First-principles data

compound & space group & system & experiment & theory & remark & largest spin moment on one atom [μB] \\
\hline
Ga2AlN3 & P3m1 & neutral Al vacancy (site 2 of 2), 48-atom cell & - & WC & - & 0.237 \\
wolframite-type NiWO$_{4}$ & - & - & ordered moment 2.25 μB (for Ni, by neutron diffraction, on a single crystal) & PBEsol & not the ground state & 1.499 \\